## K3Ag(SCN)4 in P21/c
HSE06 hybrid DFT results
calculated bandgap: 4.8 eV

## tetragonal Ba4In2S5Te2 in P4/mbm
HSEsol results
calculated bandgap: 2.9 eV

## tetragonal BaCuFSe in P4/nmm
HSE06 hybrid DFT results
calculated bandgap: 2.6 eV
experiment: band gap = 3.0 eV (optical measurement)

## hexagonal Ti2Zr in P6/mmm
r2SCAN meta-GGA results
calculated bandgap: 0.0 eV